MoSSe (P-6m2) by GFN1-xTB (tight binding) (remark: doubtful: it relaxed to a cell whose proportions differ from the given one's by over 8%) → calculated band-gap energy 0.5 eV [experiment: MoSSe (P3m1): optical gap 1.78 eV (film, 1 layer, 0 K, photoluminescence of the neutral exciton)]
Ni8EuGe3 (C2/c) by PBE+U → total magnetic moment per atom 0.6 μB per atom
ordered Si0.5Sn0.5 (R-3m) by LDA → a-axis length 4.212 Å, c-axis lattice parameter 20.55 Å, calculated density 4.633 g/cm^3, mean nearest-neighbour distance 2.456 Å
ordered Ge0.75Si0.25O2 (R-3) by GW (G₀W₀@PBEsol) → calculated smallest direct gap 3.383 eV
FeB-type TiSi (Pnma), pressure: 20 GPa by PBE → longest Si bond length in the first coordination shell 2.665 Å, volumetric change -10.43 %
ZrAl2SrO6 (R32), pressure: 12 GPa by optB88-vdW → calculated band-gap energy 3.6 eV
HfZn4SiO8 (I-4) by LAK (remark: doubtful: it includes the strain energy of another functional's geometry) → heat of formation -2.4 eV/atom
Nb2O5 (Cmmm), -1% uniaxial strain along [001] by r²SCAN → directional harmonic mean hole mass ⟨1/mh*⟩⁻¹ 1.941 m_0, elastic strain energy 2.796 meV per atom, uniaxial normal stress (compression negative) -6.450 GPa